C2H5N3OS (P21/c): theory against experiment

### Volume
| source | value | notes |
|---|---|---|
| experiment | 10.65 Å³/atom | 293 K, diffraction |
| experiment | 10.42 Å³/atom | 90 K, diffraction |
| experiment | 10.41 Å³/atom | 100 K, diffraction |
| r²SCAN+rVV10 | 10.12 Å³/atom | calculated |